Simulation summary

C2TaTi (space group P4/mmm) by GGA-PBE => volume 10.8 Å³ per atom
monoclinic HfO2 (space group P2_1/c), -2.25% biaxial strain in the (001) plane by MACE-MPA-0 (machine-learned potential) => volume 11.5 Å³ per atom; vs measured: unstrained HfO2 (P21/c): volume 11.53 Å³/atom (diffraction)
KLaO6Zr2 (space group I-42m) by r2SCAN meta-GGA => volume 13.9 Å³ per atom
TiNbCu2 (space group Pmm2) by GGA-PBE => volume 14.9 Å³ per atom